Computed values

| Compound | Symmetry | System | Method | Remark | Result | measured |
|---|---|---|---|---|---|---|
| YScO4 | No. 8 | - | SevenNet-0 (machine-learned potential) | - | volume 12.1 Å³/atom | - |
| CaYCo2Ga | Imm2 | - | HSE | - | volume 18.3 Å³/atom | - |
| matlockite-type BaFI | - | - | optB88-vdW | - | volume 29.7 Å³/atom | volume 28.74 Å³/atom (diffraction) |
| Ga3Al2As4Sb | No. 8 | - | r²SCAN | - | calculated band gap 1.17 eV | - |
| HfOI2 | No. 160 | at 1.5 GPa | r2SCAN+D3(BJ) | - | onset of strong absorption (10 per μm) 2.962 eV; reflectance at 589 nm 24.39 %; refractive index at 589 nm 2.945; extinction coefficient at 589 nm 0.126; refractive index at 193 nm 2.090; extinction coefficient at 193 nm 1.343 | - |
| YTaO4 | P-4m2 | at 5 GPa | GGA-PBEsol | without LO-TO splitting | highest zone-center phonon frequency 685 cm-1 | YTaO4 (C2/c) at ambient pressure: highest zone-centre phonon 825 cm⁻¹ (powder, Raman at room temperature) |
| Rb2Si2Se5 | C2/c | -3.6% biaxial strain in the (001) plane | evGW0@r2SCAN | - | calculated band gap 4.31 eV | - |
| TiAlMo5 | No. 42 | - | BEEF-vdW | - | density of states within about 0.2 eV of the Fermi level 0.753 states/eV per atom | - |
| Ag2MgGeSe2Te2 | P1 | - | PET-MAD-S 1.6 (machine-learned potential) | - | shear modulus (Hill average) 8.74 GPa; Young's modulus (Hill average) 24.49 GPa; Poisson's ratio (Hill average) 0.401; longitudinal speed of sound in a polycrystal 3.196 km/s; transverse speed of sound in a polycrystal 1.300 km/s; elastic Debye temperature 142.4 K | - |
| Rb3ReH6 | No. 225 | - | SCAN+rVV10 | - | volume 17.0 Å³/atom | - |
| YScGe2O7 | No. 5 | - | r²SCAN | - | hole mass (harmonic mean over directions) 1.904 m_e; shear modulus (Hill average) 46.58 GPa; Young's modulus (Hill average) 125.5 GPa; Poisson's ratio (Hill average) 0.347; longitudinal speed of sound in a polycrystal 6.653 km/s | - |
| Ba2LaSbO6 | No. 148 | - | GW (G₀W₀@PBEsol) | - | calculated band gap 5.94 eV | - |
| Au2InGaS4 | No. 17 | - | GGA-PBEsol | - | formation energy -0.33 eV/atom | - |
| MnFe3PtNi3 | Imm2 | -1% biaxial strain in the (001) plane | r²SCAN | - | longest distance from Fe to its first shell of neighbours 2.632 Å; strain normal to the (001) plane 1.147 % | - |
| Zr3Pt2S7Se3 | No. 156 | - | r2SCAN+D3(BJ) | - | formation energy -1.24 eV/atom | - |
| Ba2TaTiO6 | No. 123 | - | GGA-PBEsol | without LO-TO splitting | highest zone-center phonon frequency 623 cm-1 | - |
| orthorhombic ZnGeN2 | Pna21 | +1% uniaxial strain along [001] | HSE | - | calculated smallest direct gap 3.171 eV | unstrained ZnGeN2 (Pna21): band gap 3.2 eV (powder, diffuse reflectance at room temperature) |
| AgNbO3 | No. 12 | - | LAK | - | onset of strong absorption (10 per μm) 3.219 eV; reflectance at 589 nm 17.85 %; refractive index at 589 nm 2.463; extinction coefficient at 589 nm 0.000; refractive index at 193 nm 2.059; extinction coefficient at 193 nm 1.138 | - |
| Fe3Cu4 | No. 146 | +1.5% biaxial strain in the (10-10) plane | GGA-PBEsol | doubtful | energy relative to the unstrained cell 4.847 meV/atom | - |
| TaNb3Ni8 | No. 156 | +0.5% biaxial strain in the (10-10) plane | r²SCAN | - | lattice constant c 7.782 Å; density 10.10 g/cm³; mean distance to the nearest neighbour 2.485 Å; shortest distance from Ta to its first shell of neighbours 2.743 Å; longest distance from Ta to its first shell of neighbours 3.024 Å; strain normal to the (10-10) plane -0.431 % | - |
| BiInCl6 | R-3 | - | HSE | - | calculated band gap 3.61 eV | - |
| NbAuGa | No. 194 | - | r²SCAN | - | volume 16.7 Å³/atom | - |
| Sn5Ge4Si7 | No. 6 | - | r²SCAN | - | lattice constant a 7.148 Å; lattice constant b 4.097 Å; lattice constant c 13.66 Å; density 4.485 g/cm³; mean distance to the nearest neighbour 2.470 Å; β of the conventional cell 90.12 ° | - |
| CuCr2S4 | No. 141 | - | optB88-vdW | - | density of states within about 0.4 eV of the Fermi level 0.411 states/eV per atom; spin polarisation near the Fermi level 79.76 %; largest spin moment on one atom 2.734 μB | - |
| Ti2NbGa2 | No. 127 | - | LAK | doubtful: it includes the strain energy of another functional's geometry | formation energy -0.41 eV/atom | - |
| C5H8F4N2O | C2/c | at 1.5 GPa | r2SCAN+D3(BJ) | without LO-TO splitting | highest zone-center phonon frequency 3138 cm-1 | - |
| TiTa2 | P63/mmc | - | rMS-RPBEl | - | density of states within about 0.4 eV of the Fermi level 1.589 states/eV per atom | - |
| Cu4Al | No. 166 | +3.6% shear strain between [0001] and [11-20] | MACE-MPA-0 (machine-learned potential) | - | energy relative to the unstrained cell 2.267 meV/atom; shear stress 1.600 GPa | - |
| SrAg2SeTe | No. 156 | +3% biaxial strain in the (10-10) plane | GGA-PBEsol | - | volume 26.6 Å³/atom | - |
| Sr2Pd3MgBi4 | No. 115 | - | LDA+SOC | - | calculated band gap 0.00 eV | - |
| CaTaNO2 | No. 74 | - | SevenNet-0 (machine-learned potential) | - | formation energy -2.36 eV/atom | - |
| Pb2Hg2S3Te | No. 38 | - | AM05 | - | hole mass (harmonic mean over directions) 0.513 m_e | - |